Simulation summary

CuInSn2O6 (Pmm2), +2.4% uniaxial strain along [001] / MACE-MPA-0 (machine-learned potential) / mean atomic volume 14.8 A^3/atom
ordered Si₀.₁₂₅Ge₀.₈₇₅ (P4̄3m), -1% biaxial strain in the (110) plane / Tersoff (force field) / mean atomic volume 21.9 A^3/atom
VAsO5 (P-1), +3% biaxial strain in the (001) plane / MACE-MPA-0+D3(BJ) (machine-learned potential) / mean atomic volume 16.4 A^3/atom; vs observed: unstrained VAsO5 (P21/c): volume = 11.92 Å³/atom (298 K, diffraction)
Mg₂TiGeO₆ (R3), -1.6% biaxial strain in the (10-10) plane / MACE-MPA-0 (machine-learned potential) / mean atomic volume 10.1 A^3/atom